| Compound | Symmetry | System | Functional | Calculated band gap [eV] | experiment |
|---|---|---|---|---|---|
| hexagonal RuSc6Se2 | P-62m | at a pressure of 6 GPa | v2-sregTM | 0.0 | - |
| cubic Ni4PtHf | F-43m | - | MS0 | 0.0 | - |
| monoclinic C6H6F8O6 | C2/c | - | DD-r²SCANH | 9.9 | - |
| rhombohedral CaSbO3 | R-3 | - | PBEsol+D3(BJ) | 1.6 | - |
| 21H-silicon carbide | - | under biaxial strain of -3% in the (0001) plane | r²SCAN+D3(BJ) | 1.8 | unstrained SiC (8-layer polytype, P63mc): band gap = 2.8 eV (optical) |
| monoclinic In2Te2ClBr | Cm | - | LDA | 1.2 | - |
| orthorhombic Al10N8AsP | C222 | - | EV93 | 0.0 | - |
| monoclinic Hg4Cd3SSe6 | Cm | - | CAM-B3LYP | 2.8 | - |
| rhombohedral Al7Mo6 | R-3m | - | r²SCAN | 0.0 | - |
| trigonal Hg6TeS5 | P31m | - | PBE0 | 0.8 | - |
| orthorhombic NiVHf2Si4 | Pmm2 | - | r²SCAN | 0.0 | - |
| monoclinic VTiRb4F10 | C2/m | - | HSE06 | 1.1 | - |
| monoclinic indium sulfide (In2S3) | Cc | -1.5% axial strain in the [010] direction | TPSS | 1.9 | unstrained In2S3 (β, I41/amd): band gap = 2.0 eV (direct) |
| monoclinic CoPt3Ge4 | Pm | - | OFR2 | 0.0 | - |
| orthorhombic Sc6La2SbAs7 | Imm2 | - | HSE06 | 0.0 | - |
| monoclinic zirconium molybdate (ZrMo2O8) | C2/m | [001] axis strained by +1.6%, remaining dimensions unchanged | HSE06+D3(BJ) | 4.3 | - |